Simulation summary

Cs₂AgEuCl₆ [Fm3̄m] was studied in HSE06, where its calculated band gap equals 1.13 eV.

K₂TeBr₄ [P4/mmm] was studied in r2SCAN, where its calculated band gap equals 1.19 eV.

Within HSE06, NaGaBr₂Cl₂ [Cmcm] is found to have a calculated band gap of 5.06 eV.

Au₄ICl₇ [P1] (start: r²SCAN) was studied in GW (G0W0@r2SCAN), where its calculated band gap equals 2.25 eV.

Within HSE06, BiCl₃ [Cmcm] is found to have a calculated band gap of 3.77 eV.

Within HSE06, TlMg₂Br₆ [P1̄] is found to have a calculated band gap of 1.88 eV.

LuBiO2I2 [P4mm] was studied in r2SCAN+rVV10, where its calculated band gap equals 2.30 eV.

PbMn₂OF₄ [Imm2] was studied in r2SCAN+U, where its calculated band gap equals 2.89 eV.

Na₃AlF₆ [P2₁/c] was studied in HSE06, where its calculated band gap equals 9.36 eV.

Sm₅MgBi₃ [P6₃/mcm] was studied in r2SCAN (remark: 4f levels left out), where its calculated band gap equals 0.00 eV.

Sr₂PI [R3̄m] was studied in r2SCAN, where its calculated band gap equals 1.94 eV.

α-ZrNBr was studied in HSE06, where its calculated band gap equals 2.86 eV.

CeB₂C₂ [Pbam] was studied in PBE, where its calculated band gap equals 0.00 eV.

TlF [P63/mmc] was studied in HSE06, where its calculated band gap equals 3.77 eV.

Within HSE06, Cu₂TiO₃ [C2/m] is found to have a calculated band gap of 2.49 eV.

RuInGa [Fdd2] was studied in r2SCAN, where its calculated band gap equals 0.00 eV.

Cs₃Bi₂Cl₉ [P3̄m1] was studied in HSE06 with spin-orbit coupling, where its calculated band gap equals 2.73 eV. Experimentally, Cs3Bi2Cl9 (Pnma) has an optical gap of 3.02 eV (UV-vis absorption).

CrWO₄ [I4₁md] was studied in r2SCAN, where its calculated band gap equals 0.13 eV.

Gd₃CuSi₃ [Imm2] was studied in r2SCAN, where its calculated band gap equals 0.00 eV.

Within HSE06, Ag₂ZnF₄ [I4/mmm] is found to have a calculated band gap of 2.98 eV.

BaMn(TeO₃)₂ [R3̄] was studied in r2SCAN+U, where its calculated band gap equals 2.96 eV.

NaAsSe₂ [C2/c] was studied in HSE06, where its calculated band gap equals 1.66 eV. In the lab, NaAsSe2 (Pc) shows a band gap of 1.75 eV (powder, optical absorption edge).

Cd₂CoO₄ [Fddd] was studied in r2SCAN+U, where its calculated band gap equals 1.34 eV.

Within PBE, BaFeO2F [C2221] is found to have a calculated band gap of 1.35 eV.